Computed values

monoclinic Cs4Fe2O5 in C2/c / PBE+U / lattice parameter a: 7.593 Å / b-axis lattice constant: 18.42 Å / cell length c: 7.782 Å / interaxial angle β in the conventional cell: 106.8 degrees
monoclinic PtNi3Ge2Si2 in Pm / GGA-PBE / lattice parameter a: 5.428 Å / b-axis lattice constant: 3.469 Å / cell length c: 5.860 Å / crystal density: 8.617 g cm⁻³ / average nearest-neighbor distance ⟨d_NN⟩: 2.365 Å / interaxial angle β in the conventional cell: 90.06 degrees
KNaTa2O6 in P4/mmm, +2.4% biaxial strain in the (110) plane / GGA-PBE / lattice parameter a: 4.021 Å / cell length c: 8.198 Å / crystal density: 6.519 g cm⁻³ / average nearest-neighbor distance ⟨d_NN⟩: 2.174 Å / distance from oxygen to the closest atom in its first coordination shell: 2.011 Å / maximum distance from O to its first-shell neighbors: 2.072 Å
monoclinic Ti2Nb3N5 in C2/m / r²SCAN / lattice parameter a: 10.31 Å / b-axis lattice constant: 3.047 Å / cell length c: 7.512 Å / crystal density: 7.202 g cm⁻³ / average nearest-neighbor distance ⟨d_NN⟩: 2.141 Å / interaxial angle β in the conventional cell: 119.7 degrees
RuCoNiSi6 in P3m1 / GGA-PBEsol / lattice parameter a: 3.822 Å / cell length c: 9.517 Å / crystal density: 5.340 g cm⁻³ / average nearest-neighbor distance ⟨d_NN⟩: 2.315 Å / distance from cobalt to the closest atom in its first coordination shell: 2.257 Å / maximum distance from Co to its first-shell neighbors: 2.343 Å
Sc2VN3 in P-3m1, +1.2% uniaxial strain along [11-20] / LDA / lattice parameter a: 3.032 Å / cell length c: 7.414 Å / crystal density: 5.106 g cm⁻³ / average nearest-neighbor distance ⟨d_NN⟩: 2.120 Å / distance from nitrogen to the closest atom in its first coordination shell: 2.067 Å / maximum distance from N to its first-shell neighbors: 2.190 Å
rhombohedral AuAg2CuIn in R3m, at 6 GPa / r²SCAN / lattice parameter a: 2.943 Å / cell length c: 33.20 Å / crystal density: 11.82 g cm⁻³ / average nearest-neighbor distance ⟨d_NN⟩: 2.733 Å / distance from indium to the closest atom in its first coordination shell: 2.705 Å / maximum distance from In to its first-shell neighbors: 2.943 Å
orthorhombic Ho9V4B in Cmcm / GGA-PBE / lattice parameter a: 9.034 Å / b-axis lattice constant: 15.75 Å / cell length c: 9.418 Å
cubic Ag3CuI4 in P-43m / GGA-PBE / lattice parameter a: 6.485 Å / crystal density: 5.447 g cm⁻³ / average nearest-neighbor distance ⟨d_NN⟩: 2.730 Å / distance from silver to the closest atom in its first coordination shell: 2.865 Å / maximum distance from Ag to its first-shell neighbors: 2.865 Å
rhombohedral ScNbC2 in R-3m, biaxially strained by -0.5% in the (0001) plane / GGA-PBE / lattice parameter a: 3.186 Å / cell length c: 15.96 Å / crystal density: 5.745 g cm⁻³ / average nearest-neighbor distance ⟨d_NN⟩: 2.250 Å / distance from carbon to the closest atom in its first coordination shell: 2.228 Å / maximum distance from C to its first-shell neighbors: 2.314 Å
rhombohedral ordered Hf0.5Zr0.5C in R-3m, biaxially strained by -0.5% in the (0001) plane / GGA-PBEsol / lattice parameter a: 3.263 Å / cell length c: 32.23 Å / crystal density: 9.846 g cm⁻³ / average nearest-neighbor distance ⟨d_NN⟩: 2.310 Å / distance from zirconium to the closest atom in its first coordination shell: 2.323 Å / maximum distance from Zr to its first-shell neighbors: 2.326 Å
AlSc2N3 in Immm, -0.5% uniaxial strain along [001] / GGA-PBE / lattice parameter a: 3.086 Å / b-axis lattice constant: 4.474 Å / cell length c: 9.190 Å / crystal density: 4.160 g cm⁻³ / average nearest-neighbor distance ⟨d_NN⟩: 2.137 Å / distance from scandium to the closest atom in its first coordination shell: 2.173 Å
tetragonal Sr2HfSnO6 in P4/mmm, at 6 GPa / GGA-PBEsol / lattice parameter a: 5.694 Å / cell length c: 4.050 Å / crystal density: 7.187 g cm⁻³ / average nearest-neighbor distance ⟨d_NN⟩: 2.180 Å
orthorhombic V2GeO4F2 in Pnma, biaxially strained by -2% in the (100) plane / r²SCAN / lattice parameter a: 9.548 Å / b-axis lattice constant: 8.686 Å / cell length c: 4.825 Å / crystal density: 4.590 g cm⁻³ / average nearest-neighbor distance ⟨d_NN⟩: 1.839 Å / distance from vanadium to the closest atom in its first coordination shell: 1.945 Å [experiment: V2GeO4F2 (Pnma): a = 9.336, b = 8.898, c = 4.912 Å (diffraction, on the paper's own axes)]
trigonal SiC in P3m1, at 4.5 GPa / GGA-PBE / lattice parameter a: 3.073 Å / cell length c: 12.57 Å / crystal density: 3.240 g cm⁻³ / average nearest-neighbor distance ⟨d_NN⟩: 1.881 Å / distance from silicon to the closest atom in its first coordination shell: 1.881 Å / maximum distance from Si to its first-shell neighbors: 1.890 Å [experiment: SiC (hexagonal, P63mc) at ambient pressure: density 3.21 g/cm³ (293 K)]
L12 Pt3Sn / r²SCAN / lattice parameter a: 4.030 Å / crystal density: 17.87 g cm⁻³ / average nearest-neighbor distance ⟨d_NN⟩: 2.849 Å / distance from platinum to the closest atom in its first coordination shell: 2.849 Å / maximum distance from Pt to its first-shell neighbors: 2.849 Å [experiment: a = 4 Å (L1_2)]
rhombohedral SnSi6C7 in R3m, at 4 GPa / GGA-PBE / lattice parameter a: 3.144 Å / cell length c: 54.27 Å / crystal density: 3.981 g cm⁻³ / average nearest-neighbor distance ⟨d_NN⟩: 1.894 Å / distance from tin to the closest atom in its first coordination shell: 2.046 Å / maximum distance from Sn to its first-shell neighbors: 2.194 Å
rhombohedral SbFeSe3 in R3, [11-20] axis strained uniaxially by -0.8% / GGA-PBEsol / lattice parameter a: 6.741 Å / cell length c: 16.91 Å / crystal density: 6.247 g cm⁻³ / average nearest-neighbor distance ⟨d_NN⟩: 2.479 Å / distance from selenium to the closest atom in its first coordination shell: 2.405 Å / maximum distance from Se to its first-shell neighbors: 2.856 Å
monoclinic TiGeSiO6 in P2, [010] axis strained uniaxially by -1% / r²SCAN / lattice parameter a: 5.296 Å / b-axis lattice constant: 5.871 Å / cell length c: 5.446 Å / crystal density: 2.717 g cm⁻³ / average nearest-neighbor distance ⟨d_NN⟩: 1.675 Å / distance from silicon to the closest atom in its first coordination shell: 1.613 Å
rhombohedral BaAg2Ga in R-3m, biaxially strained by +1.5% in the (0001) plane / GGA-PBEsol / lattice parameter a: 4.636 Å / cell length c: 16.88 Å / crystal density: 6.704 g cm⁻³ / average nearest-neighbor distance ⟨d_NN⟩: 2.859 Å / distance from silver to the closest atom in its first coordination shell: 2.718 Å / maximum distance from Ag to its first-shell neighbors: 2.837 Å
YSc2InN4 in I-4m2, +1% biaxial strain in the (001) plane / GGA-PBE / lattice parameter a: 4.726 Å / cell length c: 9.273 Å / crystal density: 5.607 g cm⁻³ / average nearest-neighbor distance ⟨d_NN⟩: 2.261 Å / distance from yttrium to the closest atom in its first coordination shell: 2.365 Å / maximum distance from Y to its first-shell neighbors: 2.399 Å
orthorhombic Sn3SiGe2 in Imm2, biaxially strained by +2% in the (001) plane / GGA-PBEsol / lattice parameter a: 4.352 Å / b-axis lattice constant: 4.378 Å / cell length c: 17.95 Å / crystal density: 5.142 g cm⁻³ / average nearest-neighbor distance ⟨d_NN⟩: 2.606 Å / distance from silicon to the closest atom in its first coordination shell: 2.517 Å
orthorhombic ordered Hf0.25Ti0.75Si in Pmmm, [001] axis strained uniaxially by -0.75% / GGA-PBEsol / lattice parameter a: 3.677 Å / b-axis lattice constant: 4.278 Å / cell length c: 7.549 Å / crystal density: 6.075 g cm⁻³ / average nearest-neighbor distance ⟨d_NN⟩: 2.616 Å / distance from silicon to the closest atom in its first coordination shell: 2.586 Å
trigonal NbWS2Se2 in P3m1 / PBE+D3(BJ) / lattice parameter a: 3.286 Å / cell length c: 12.31 Å / crystal density: 7.197 g cm⁻³ / average nearest-neighbor distance ⟨d_NN⟩: 2.479 Å
Na4SnO4 in P-1, +1% uniaxial strain along [001] / GGA-PBE / lattice parameter a: 5.937 Å / b-axis lattice constant: 5.948 Å / cell length c: 9.060 Å / crystal density: 3.241 g cm⁻³ / average nearest-neighbor distance ⟨d_NN⟩: 2.155 Å / distance from oxygen to the closest atom in its first coordination shell: 1.971 Å
LaScTa2O8 in Cm / GGA-PBE / lattice parameter a: 15.25 Å / b-axis lattice constant: 3.923 Å / cell length c: 5.594 Å / crystal density: 6.707 g cm⁻³ / average nearest-neighbor distance ⟨d_NN⟩: 1.991 Å / interaxial angle β in the conventional cell: 94.64 degrees
orthorhombic TaMoSn2S8 in Pmm2 / r2SCAN+D3(BJ) / lattice parameter a: 3.422 Å / b-axis lattice constant: 12.04 Å / cell length c: 6.160 Å / crystal density: 5.045 g cm⁻³ / average nearest-neighbor distance ⟨d_NN⟩: 2.472 Å
trigonal Ga3P2As in P3m1 / r²SCAN / lattice parameter a: 3.905 Å / cell length c: 9.566 Å / crystal density: 4.549 g cm⁻³ / average nearest-neighbor distance ⟨d_NN⟩: 2.373 Å
rhombohedral Hf2CN in R-3m, biaxially strained by -0.5% in the (0001) plane / GGA-PBEsol / lattice parameter a: 3.206 Å / cell length c: 31.59 Å / crystal density: 13.57 g cm⁻³ / average nearest-neighbor distance ⟨d_NN⟩: 2.250 Å / distance from carbon to the closest atom in its first coordination shell: 2.242 Å / maximum distance from C to its first-shell neighbors: 2.295 Å
monoclinic IrPt7Si8 in Pm, biaxially strained by -3% in the (100) plane / r²SCAN / lattice parameter a: 5.732 Å / b-axis lattice constant: 6.981 Å / cell length c: 5.792 Å / crystal density: 12.77 g cm⁻³ / average nearest-neighbor distance ⟨d_NN⟩: 2.396 Å / distance from platinum to the closest atom in its first coordination shell: 2.397 Å
trigonal Mn2Sb2Te5 in P-3m1, [11-20] axis strained uniaxially by +0.75% / PBE+D3(BJ) / lattice parameter a: 4.143 Å / cell length c: 16.64 Å / crystal density: 6.624 g cm⁻³ / average nearest-neighbor distance ⟨d_NN⟩: 2.900 Å / distance from tellurium to the closest atom in its first coordination shell: 2.841 Å / maximum distance from Te to its first-shell neighbors: 3.169 Å
La4B2N5 in C2/m, +1.6% uniaxial strain along [100] / GGA-PBEsol / lattice parameter a: 12.74 Å / b-axis lattice constant: 3.623 Å / cell length c: 9.142 Å / crystal density: 6.656 g cm⁻³ / average nearest-neighbor distance ⟨d_NN⟩: 1.952 Å / distance from lanthanum to the closest atom in its first coordination shell: 2.444 Å